LDA run on InAlSb2 (R3m) finished: bulk modulus = 51 GPa
PBE run on Sc2AsPO8 (I-4m2), +1% uniaxial strain parallel to [100] finished: hole mass (harmonic mean over directions) = 3.130 m_e, energy relative to the unstrained cell = 0.601 meV/atom, uniaxial stress, positive in tension = 1.860 GPa
EAM (force field) run on CoNi6Al (P4/mmm) finished: volume = 11.5 Å³ per atom
r2SCAN+rVV10 run on BaSnO2 (R3m) finished: theoretical band gap = 1.97 eV
PBE run on Sr2NBr (R-3m) finished: volume = 25.0 Å³ per atom [lab value: volume = 24.37 Å³/atom (diffraction)]
PBE run on zircon-type LuVO4 (I41/amd), +4.5% strain along the [001] axis, no transverse cell relaxation finished: theoretical smallest direct gap = 2.777 eV [lab value: unstrained LuVO4 (I41/amd): band gap = 3.76 eV (optical absorption)]
PBEsol run on MgZn2O3 (P3m1) finished: lowest optical phonon at the zone centre (negative if imaginary) = 82.94 cm⁻¹
PBEsol run on Na2Ag3Cl5 (C2/m) finished: volume = 20.8 Å³ per atom
r2SCAN+D3(BJ)-ATM run on MgZnO2 (P-3m1), -1.2% uniaxial strain parallel to [11-20] finished: hole mass (harmonic mean over directions) = 1.296 m_e, energy relative to the unstrained cell = 1.195 meV/atom, uniaxial stress, positive in tension = -3.405 GPa
r2SCAN+rVV10 run on Mn2AsPS6, sheet (remark: doubtful: the gap is so narrow that the bands may be crossed or inverted) finished: theoretical band gap = 0.11 eV
PBEsol run on BaZrGe2 (Pmn21), +1% uniaxial strain parallel to [010] finished: density of states within about 0.2 eV of the Fermi level = 0.598 states/eV per atom, energy relative to the unstrained cell = 0.576 meV/atom, uniaxial stress, positive in tension = 0.857 GPa
HSE06@PBE run on NaLiTa2O6 (R3), -3% uniaxial strain parallel to [11-20] finished: theoretical smallest direct gap = 5.201 eV
SevenNet-l3i5 (machine-learned potential) run on ScLiZr2O6 (I-42m) finished: formation energy = -2.94 eV per atom
LDA run on CoB (Pnma), -2.4% uniaxial strain parallel to [100] (remark: doubtful) finished: density of states within about 0.2 eV of the Fermi level = 0.117 states/eV per atom
PBE run on GaAl3O6 (R-3) finished: density = 4.533 g/cm³, mean distance to the nearest neighbour = 1.881 Å, lattice constant a = 4.863 Å, lattice constant c = 26.47 Å, mean distance from the Ga site to its 6 nearest neighbours = 2.008 Å
r²SCAN run on ZrTiSiGe (Pmmm), +3% uniaxial strain along [001] finished: density of states within about 0.2 eV of the Fermi level = 0.416 states/eV per atom, mean Fermi velocity = 4.118 10⁵ m/s